Calculations on the (11-20) surface of Pb2TeS in R-3m (8.7 Å film) with HSEsol yield a computed direct band gap of 1.660 eV. Calculations on ilmenite CdSnO3 in R-3 with GGA-PBE (remark: doubtful) yield a static dielectric constant κ of 13.5. With r2SCAN+D3(BJ), we obtain for CdZn3Te4 in Pm a static dielectric constant κ of 10.1. Calculations on a Si substitutional on B in AlBN2 in Pmc21 (1/16 substitution) with PBE+D4 yield a cell spin magnetic moment of 0.999 Bohr magnetons and a maximum site-projected spin moment of 0.076 Bohr magnetons. With GGA-PBE, we obtain for a (100)-oriented film of CrO2 (chromium(IV) oxide) (~9 Å thick) a D(E) averaged from about 0.2 eV below to about 0.2 eV above EF of 0.358 states/eV per atom, a spin polarisation near the Fermi level of 100 % and a maximum site-projected spin moment of 1.747 Bohr magnetons. With GGA-PBEsol, we obtain for a Cu substitutional on Co in TaCo2Al in P4/mmm (12.5% Cu doping) a unit-cell parameter a of 2.773 Å, a lattice parameter c of 6.552 Å, a ⟨dNN⟩ (dopant site, 13-fold coordination) of 2.673 Å and a per-atom volume change ΔV/V0 of 0.992 %. With MACE-MPA-0 (machine-learned potential), we obtain for CaPbZrTiO6 in Pm (remark: doubtful: it relaxed to a cell whose proportions differ from the given one's by over 8%) a V/N of 14.7 Å³ per atom. With GGA-PBE, we obtain for L12 AlCo3 a D(E) averaged from about 0.4 eV below to about 0.4 eV above EF of 1.460 states/eV per atom, a spin polarisation near the Fermi level of -73.92 %, a maximum site-projected spin moment of 1.330 Bohr magnetons and a mixing enthalpy (reference states: Al and Co, both in space group Fm-3m) of -184.3 meV/atom. With LDA, we obtain for Cu4BiAs3S4 in Pm a computed bandgap of 0.00 eV. With r²SCAN, we obtain for a (001)-oriented surface of MoCo2B4 in Immm (6.2 Å thick) an average nearest-neighbour interatomic distance of 1.927 Å, a film thickness (nucleus to nucleus) of 4.436 Å and a minimum atomic pair distance r_min of 1.795 Å. Calculations on a neutral missing I atom in LaOI (lanthanum oxide iodide) in P4/nmm (pure-element reservoirs, 24-atom supercell) with PET-OMat-S+D3(BJ) (machine-learned potential) yield a defect formation energy of 3.42 eV. With GGA-PBEsol, we obtain for Hf3TiC4 in Pmmm a D(E) averaged from about 0.4 eV below to about 0.4 eV above EF of 0.149 states/eV per atom. Calculations on SnGeHf2O8 in Imm2 with GGA-PBEsol yield a computed bandgap of 1.97 eV. With r²SCAN, we obtain for a (010)-oriented surface of BaSeO3 (barium selenite) in P21/m (8.5 Å thick) an ionization potential (IP) of 6.21 eV. Calculations on a (110)-oriented surface of L10 FeNi (3.5 Å thick) with GGA-PBEsol yield a WF of 4.71 eV. Calculations on the (11-20) surface of Ag2LiCl2Br in P3m1 (3.8 Å film) with PBE+D3 (remark: doubtful: it includes the strain energy of another functional's geometry) yield a surface formation energy of 0.35 J/m^2. With PET-OMAD-S (machine-learned potential), we obtain for ZrTiN2 in R-3m a V/N of 10.5 Å³ per atom. Experimentally, bulk RuAl2 (Fddd) has a band gap of 0.3 eV (polycrystal, 95% dense, Arrhenius fit of resistivity above 500 K). Calculations on a (100)-oriented surface of RuAl2 in I4/mmm (4.7 Å thick) with TPSS yield a computed bandgap of 0.00 eV. With r²SCAN, we obtain for an In substitutional on Pt in vacancy-ordered double perovskite cesium hexabromoplatinate(IV) in Fm-3m (1/4 substitution) (remark: doubtful) a cell spin magnetic moment of 0.497 Bohr magnetons and a maximum site-projected spin moment of 0.035 Bohr magnetons. Calculations on HfZrCN in R3m with GGA-PBEsol yield a D(E) averaged from about 0.4 eV below to about 0.4 eV above EF of 0.235 states/eV per atom. Calculations on a B substitutional on Ge (site 10 of 11) in SnGe11 in P3m1 (1/44 substitution) with PET-OMAD-S (machine-learned potential) yield a ΔE_sub of 0.93 eV. Calculations on a (10-10)-oriented surface of CuZn in R-3m (4.5 Å thick) with GGA-PBEsol (remark: doubtful) yield a D(E) averaged from about 0.2 eV below to about 0.2 eV above EF of 0.365 states/eV per atom. Calculations on Ga2PAs in Cm with GFN1-xTB (tight binding) yield a V/N of 23.2 Å³ per atom. Calculations on Cs2Sn4Cl5Br5 in Cm with LDA yield a heat of formation of -1.42 eV atom⁻¹. Calculations on Co2AgCu2 in C2/m with EAM (force field) yield a V/N of 12.9 Å³ per atom. Calculations on SnSiGe2O8 in Immm with r²SCAN yield a bulk modulus B0 of 240 GPa. As measured, BiOBr (P4/nmm) has an ionisation energy of 5.94 eV (as-prepared powder, UPS). With HSE06@PBE, we obtain for a sheet of tetragonal BiOBr in P4/nmm (3 layers) an ionization potential (IP) of 7.75 eV. Calculations on a neutral missing Se atom (site 3 of 6) in HgZn5Se6 in Pm (pure-element reservoirs, 24-atom supercell) with MACE-MPA-0 (machine-learned potential) yield a defect formation energy of 3.67 eV. Calculations on a Cl substitutional on Se (next to 3 Hf) in HfTiSe4 in P-3m1 (25% Cl doping) with optB88-vdW yield a D(E) averaged from about 0.4 eV below to about 0.4 eV above EF of 0.483 states/eV per atom. With LDA, we obtain for an As substitutional on Te (site 2 of 3) in W4Se5Te3 in P3m1 (1/9 substitution) (remark: doubtful: it includes the strain energy of another functional's geometry) a ΔE_sub of 0.51 eV. Calculations on the (11-20) surface of ZnSiN2 in P3m1 (6.1 Å film) with GGA-PBEsol yield a surface formation energy of 1.22 J/m^2. Calculations on a nanosheet of Ge4Se3Te in Cmc21 (2-layer) with LAK yield a computed direct band gap of 0.810 eV.